| crystal | symmetry | lab value | functional | remark | result |
|---|---|---|---|---|---|
| Ga6N2P2SbAs | P1 | - | DFT (r2SCAN) | without LO-TO splitting | highest optical phonon frequency at Γ 593 cm-1 |
| V3B4 | Immm | volume = 8.52 Å³/atom (diffraction) | MS-PBEl | - | cell volume per atom 8.5 Å^3/atom |
| Pt4Pd6LiNi | I4/mmm | - | AM05 | - | net magnetic moment μ 0.17 Bohr magnetons per atom |
| CsAu | Cmcm | - | ωB97X | - | calculated minimum direct band gap 3.668 eV |